Ge2Si (space group C2/m, monoclinic) was studied in PET-MAD-S 1.6 (machine-learned potential), where its volume equals 21.9 Å³/atom. In the lab, ZnS (P63mc) shows a volume of 19.81 Å³/atom (diffraction). Within DFT-PBE, wurtzite zinc sulfide is found to have a volume of 20.2 Å³/atom. RuCo2NiSi8 (space group Cm, monoclinic) (+2% uniaxial strain parallel to [001]) was studied in DFT-PBEsol, where its volume equals 13.3 Å³/atom. ordered In0.75Al0.25N (space group Cm, monoclinic) ((001) plane strained biaxially by -0.75%) was studied in RPBE, where its volume equals 14.9 Å³/atom. GdS (gadolinium monosulfide) (space group Fm-3m, cubic) was studied in MACE-MPA-0 (machine-learned potential) (remark: not the ground state), where its volume equals 22.2 Å³/atom. Within PET-OMat-S (machine-learned potential), Ni4N (tetranickel nitride) (space group Pm-3m, cubic) is found to have a volume of 10.3 Å³/atom. Within DFT (LDA), GaAl2As2Sb (space group P3m1, trigonal) is found to have a volume of 24.3 Å³/atom. SrSc2SnO6 (space group R32) was studied in MACE-MPA-0 (machine-learned potential), where its volume equals 13.4 Å³/atom. Within DFT (LDA), TiSiC2 (space group R3m, rhombohedral) (+3.6% uniaxial strain parallel to [0001]) is found to have a volume of 11.5 Å³/atom. H12CuGeN2O6 (space group P-1, triclinic) was studied in rev-vdW-DF2, where its volume equals 7.2 Å³/atom. GeSiO4 (space group P63mc) was studied in DFT-PBEsol, where its volume equals 19.3 Å³/atom. Within DFT-PBEsol, KVSe2 (space group R3m, rhombohedral) is found to have a volume of 22.9 Å³/atom. Within DFT-PBE, PbSi4C5 (space group R3m, rhombohedral) ((0001) plane strained biaxially by -1.2%) is found to have a volume of 11.7 Å³/atom. Within DFT-PBE, ordered Ge0.25Si0.75O2 (space group Immm, orthorhombic) ((001) plane strained biaxially by +0.75%) is found to have a volume of 8.7 Å³/atom. LiMn3O6 (space group Cm, monoclinic) was studied in PBE+U, where its volume equals 10.1 Å³/atom. InGaTe2 (space group P63mc) was studied in PET-OMAD-S+D3(BJ) (machine-learned potential), where its volume equals 30.3 Å³/atom. As measured, NiB (Cmcm) has a volume of 8.02 Å³/atom (diffraction). Within DFT-PBE, NiB (space group Cmcm) is found to have a volume of 8.1 Å³/atom. Experiment gives PbHfO3 (Pbam) a volume of 14.12 Å³/atom (diffraction). Within DFT (r2SCAN), cubic lead hafnate is found to have a volume of 14.0 Å³/atom. Within DFT-PBEsol, Pb2FeNbO6 (space group P4/mmm, tetragonal) (-0.8% uniaxial strain parallel to [001]) is found to have a volume of 12.3 Å³/atom. RuBC (space group P-6m2) was studied in PET-OMat-S (machine-learned potential) (remark: not the ground state), where its volume equals 8.9 Å³/atom. Experimentally, unstrained SiO2 (Fd-3m) has a volume of 15.04 Å³/atom (diffraction). Within BKS (force field), beta-cristobalite silica (space group Fd-3m, cubic) ((110) plane strained biaxially by -2%) is found to have a volume of 16.6 Å³/atom. Measurements on HfO2 (P21/c) find a volume of 11.53 Å³/atom (diffraction). rutile HfO2 (space group P42/mnm) was studied in PET-MAD-S 1.6 (machine-learned potential), where its volume equals 12.5 Å³/atom. When LaAgOS (P4/nmm) at ambient pressure is measured, the volume is 18.53 Å³/atom (diffraction). LaAgOS (lanthanum silver oxysulfide) (space group P3m1, trigonal) (under an applied pressure of 1 GPa) was studied in LAK (remark: doubtful: this method may have relaxed the cell to another structure than the given one), where its volume equals 22.8 Å³/atom. Pt4GeSi3 (space group Cmc21) (+0.5% biaxial strain in the (001) plane) was studied in DFT-PBEsol, where its volume equals 15.4 Å³/atom. TiTaCo6 (space group P4/mmm) (+3% uniaxial strain along [100]) was studied in EAM (force field), where its volume equals 12.6 Å³/atom. OsPAs (space group Pmn21, orthorhombic) (under an applied pressure of 2 GPa) was studied in MACE-MPA-0 (machine-learned potential), where its volume equals 15.8 Å³/atom. Experimentally, CuAl (C2/m) has a volume of 14.03 Å³/atom (diffraction). CuAl (space group Pm-3m, cubic) was studied in DFT-PBE, where its volume equals 13.4 Å³/atom. Within revPBE, SnSiO4 (space group F-43m) is found to have a volume of 23.7 Å³/atom. Within DFT-PBEsol, HfV3O8 (space group Pmmm, orthorhombic) ((001) plane strained biaxially by +1.5%) is found to have a volume of 10.8 Å³/atom. Experiment gives unstrained NiSi (Pnma) a volume of 12.09 Å³/atom (diffraction). NiSi (nickel monosilicide) (space group Pmmn, orthorhombic) (-1.5% uniaxial strain parallel to [100]) was studied in DFT (r2SCAN), where its volume equals 11.3 Å³/atom. Within PET-OMat-S (machine-learned potential), Fe3PtNi3 (space group R3m) is found to have a volume of 12.1 Å³/atom. Within DFT-PBE, In10GaSn (space group C2, monoclinic) ((001) plane strained biaxially by +1.2%) is found to have a volume of 27.1 Å³/atom.